## ordered Ag2ZnSn0.5Ge0.5S4 (P1, no. 1)
DFT-r2SCAN results
volume per atom: 22.3 A^3/atom

## In3Al2As4Sb (R3m)
DFT-PBEsol results
volume per atom: 27.2 A^3/atom

## Cu2SbAsS8 (C2, no. 5)
rVV10 results
volume per atom: 25.0 A^3/atom

## ordered SrRu2Si1.5Ge0.5 (Amm2, no. 38)
vdW-DF2 results
volume per atom: 20.4 A^3/atom

## Hg3Te2I2 (I213)
DFT-r2SCAN results
volume per atom: 37.2 A^3/atom
measured: Hg3Te2I2 (C2/c): volume = 34.77 Å³/atom (diffraction)

## InN (F-43m)
DFT-HSE06 results
volume per atom: 15.5 A^3/atom
measured: InN (P63mc): volume = 15.39 Å³/atom (diffraction)

## LaRuGe (P4/nmm, no. 129)
DFT-HSE06 results
volume per atom: 22.1 A^3/atom

## CdHfN2 (R-3m, no. 166), (0001) in-plane biaxial strain of +0.8%
PET-OMat-S (machine-learned potential) results
volume per atom: 13.0 A^3/atom

## CdIr2Sn2 (P-3m1, no. 164), (0001) in-plane biaxial strain of +3%
DFT-HSE06 results
volume per atom: 20.0 A^3/atom

## Pt2AuCu (P4/mmm, no. 123)
DFT-r2SCAN results
volume per atom: 15.0 A^3/atom

## SrSnF6 (Fm-3m, no. 225)
DFT (LDA) results
volume per atom: 20.1 A^3/atom

## Ba5PbSr2Ta4O18 (P-6)
r2SCAN+rVV10 results
volume per atom: 16.2 A^3/atom

## CdAl4Sb4Se (R3m, no. 160)
DFT-r2SCAN results
volume per atom: 29.3 A^3/atom

## AlGeO3 (P-31m, no. 162), under an applied pressure of 10 GPa
optPBE-vdW results
volume per atom: 11.3 A^3/atom

## Pd2InF8 (C2/m), +1% uniaxial strain along [010]
HISS results
volume per atom: 14.1 A^3/atom

## tetragonal diplatinum silicide
DFT-HSE06 results
volume per atom: 15.3 A^3/atom
measured: volume = 15.49 Å³/atom (diffraction)

## HfTa2V3C6 (P4/mmm)
PET-MAD-S 1.6 (machine-learned potential) results
volume per atom: 10.4 A^3/atom

## ordered ScZr0.5Ti0.5Cu4 (I4/mmm, no. 139)
DFT-HSE06 results
volume per atom: 14.9 A^3/atom

## Gd2BiO2 (I4/mmm)
DFT-HSE06 results
volume per atom: 20.9 A^3/atom

## Ba3Y4O9 (R3)
DFT-PBEsol results
volume per atom: 16.7 A^3/atom

## Rb2AsPSe6 (Imm2, no. 44)
optB88-vdW results
volume per atom: 31.8 A^3/atom

## Cs2LiTlCl6 (Fm-3m, no. 225)
PET-OMat-S (machine-learned potential) results
volume per atom: 29.8 A^3/atom

## CdNiC2O6 (R-3, no. 148), (0001) in-plane biaxial strain of +2%
SevenNet-0 (machine-learned potential) results
volume per atom: 10.7 A^3/atom

## Sc3C2 (P-3m1, no. 164)
DFT-HSE06 results
volume per atom: 16.7 A^3/atom